ZnBe2Se3 (Imm2) was studied in r²SCAN+rVV10, where its theoretical bandgap energy equals 2.9 eV.
Within r2SCAN meta-GGA, the ScReAl(0 1 3) surface (Imma) is found to have a work function φ of 4.2 eV.
LaGeBi (Cmcm) was studied in r²SCAN, harmonic, where its minimum optical phonon frequency at q = 0 (r2SCAN, imaginary given as negative) equals 51 cm^-1, its frequency of the top phonon branch at Γ at the r2SCAN level, ignoring LO-TO splitting equals 184 cm^-1, its softest cell-doubling zone-boundary phonon in r2SCAN (imaginary frequencies given as negative) equals 32 cm^-1, its r2SCAN most negative phonon frequency (0 if no imaginary modes) equals 0 cm^-1, its ω_max (r2SCAN) equals 185 cm^-1 and its average phonon frequency (r2SCAN) equals 104 cm^-1.
Within r2SCAN meta-GGA, La2SbO (P4/nmm) is found to have a shear modulus μ of 35 GPa and a tensile modulus of 91 GPa.
Within HSE06 hybrid DFT, Lu3Au3Sb4 (I-43d) is found to have a heat of formation of -0.8 eV atom⁻¹.
Within vdW-DF3-opt2, Bi2SnTe4 (R-3m) is found to have a net magnetization of 0.0 μB per atom.
Within the Bethe-Salpeter equation for an X-ray absorption spectrum (on r²SCAN's bands), HgBeS2 (I-42d) is found to have a Bethe–Salpeter Be 1s photoabsorption cross section at the lowest-energy peak of 8.60 Mb.
Within r2SCAN meta-GGA, Co2NiGe2 (Pmma) is found to have a v_F (rms) of 4.21 10⁵ m/s, an a-axis plasma frequency of 2.50 eV, a plasma frequency ω_p along b of 6.14 eV and an ω_p,c of 2.67 eV.
Within HSE06 hybrid DFT, orthorhombic magnesium silicon nitride is found to have a theoretical E_g^dir of 6.00 eV, a crystal density of 3.16 g/cm^3 and an E_compound − E_competing phases of -182 meV/atom. As measured, MgSiN2 (Pna21) has a density of 3.12 g/cm³ (X-ray density, X-ray powder diffraction). As measured, MgSiN2 (Pna21) has a smallest direct gap of 6.35 eV (film, optical transmittance).
Cu4TiSe4 (I-42m) was studied in r²SCAN+rVV10 with independent particles and HSE06's gap, at 589 nm, where its Δn at 589 nm (for hν < direct E_g) equals 0.094 and its refractive index n at 589 nm (below the direct band gap) equals 3.65.
Within r²SCAN+rVV10, LiEr6S8 (Fm-3m) (remark: 4f moments left out) is found to have a net magnetization of 0.0 μB per atom.
Within r2SCAN meta-GGA, Tb3OsB7 (Cmcm) is found to have a heat of formation of -0.7 eV atom⁻¹.
Within r²SCAN+rVV10, harmonic, Zr3Te2 (I4/mmm) is found to have a minimum optical phonon frequency at q = 0 (r2SCAN, imaginary given as negative) of 63 cm^-1, a frequency of the top phonon branch at Γ at the r2SCAN level, ignoring LO-TO splitting of 220 cm^-1, a softest cell-doubling zone-boundary phonon in r2SCAN (imaginary frequencies given as negative) of 24 cm^-1, a r2SCAN most negative phonon frequency (0 if no imaginary modes) of 0 cm^-1, an ω_max (r2SCAN) of 228 cm^-1 and an average phonon frequency (r2SCAN) of 143 cm^-1.
Ca2ZrTiGe2O10 (P-1) was studied in HSE06 hybrid DFT, where its theoretical E_g^dir equals 5.13 eV, its theoretical fundamental gap including spin–orbit effects equals 4.99 eV, its crystal density equals 4.30 g/cm^3 and its E_compound − E_competing phases equals 3 meV/atom.
Within Boltzmann equation in r²SCAN, Ag2ZnIn2S5 (C2221) (temperature: 300) is found to have an average lattice thermal conductivity at 300 K from the Boltzmann transport equation with r2SCAN of 1.02 W m⁻¹ K⁻¹, a lattice thermal conductivity along the least conductive direction at 300 K (BTE, r2SCAN) of 0.93 W m⁻¹ K⁻¹, a κ_ph anisotropy ratio (max/min, 300 K, r2SCAN-BTE) of 1.19, a r2SCAN BTE mode-averaged phonon linewidth normalized by frequency at 300 K of 2.65 % and a r2SCAN BTE coherent share of κ_lat at 300 K of 15.07 %.
Within r²SCAN+rVV10, ZrSn2Se4 (Pbam) is found to have an atomic volume of 28 Å³/atom.
YMoO3 (Pnma) was studied in r²SCAN+U with independent particles and r²SCAN+U's gap, at 589 nm, where its Δn at 589 nm (for hν < direct E_g) equals 0.096 and its refractive index n at 589 nm (below the direct band gap) equals 2.31.
Within r²SCANh, GaAl2N3 (Cm) is found to have a heat of formation of -1.3 eV atom⁻¹.
Within r²SCAN+rVV10, Cu2ZnGeTe3S (Cm) is found to have a daylight transmittance at a film thickness of 10 nm of 54 %, a localized surface plasmon resonance quality factor −ε_1/ε_2 at 633 nm of 0.00, a reflectance at 633 nm of 29 %, a reflectivity difference ΔR between polarisations at λ = 633 nm of 3 points, a ⟨ε_2^inter⟩ (λ = 800–2500 nm) of 6.1 and a mean absorption cross section per unit volume of a small sphere in water at wavelengths from 700 to 1350 nm of 4.0 μm² per μm³.
Within r²SCAN+rVV10, Sr3Al2P4 (C2/c) is found to have a net magnetization of 0.0 μB per atom.
Within r²SCAN, from the optical spectrum, CsCl-type nickel monoaluminide is found to have an ω_p,intra of 7.31 eV.
Zn2OSe (I-42d) was studied in r2SCAN meta-GGA, where its lattice thermal conductivity along the most conductive direction at 300 K (BTE, r2SCAN) equals 12.28 W m⁻¹ K⁻¹.
AgMg2AlTe4 (I-42m) was studied in strained cells' levels (r²SCAN, without spin-orbit coupling), where its deformation potential E_def of the valence band equals 0.7 eV.
Dy3GaS6 (Cmc21) was studied in r²SCAN+rVV10, where its atomic volume equals 22 Å³/atom.
Within HSE06+D3, geikielite (MgTiO3) (R-3) is found to have a heat of formation of -3.1 eV atom⁻¹. Measurements on it find a formation enthalpy of -3.2601 eV/atom (geikielite, rhombohedral, 298 K).
MnGa2S4 (I-4) was studied in r²SCAN+rVV10, where its shear modulus μ equals 25 GPa and its tensile modulus equals 63 GPa.
Within r2SCAN meta-GGA, Li4YAs2 (R-3m) is found to have a heat of formation of -1.0 eV atom⁻¹.
Ba2Au3Si (Imm2) was studied in r²SCAN+rVV10, where its crystal density equals 9.04 g/cm^3, its E_compound − E_competing phases equals 30 meV/atom, its cohesive energy per atom equals 4.16 eV atom⁻¹ and its D(E_F) equals 0.45 per eV per atom.
Sr2BeO3 (Cmce) was studied in r2SCAN meta-GGA, where its heat of formation equals -3.0 eV atom⁻¹.
Within r2SCAN meta-GGA, the Ti7Ni6(10-11) surface (R-3m) is found to have a specific surface energy of 2.3 J/m2.
Within r²SCAN+rVV10, LiGeSbSe3 (P1) is found to have a net magnetization of 0.0 μB per atom.
Ti2AlSi3 (Amm2) was studied in GGA-PBEsol, where its shear modulus μ equals 108 GPa and its tensile modulus equals 255 GPa.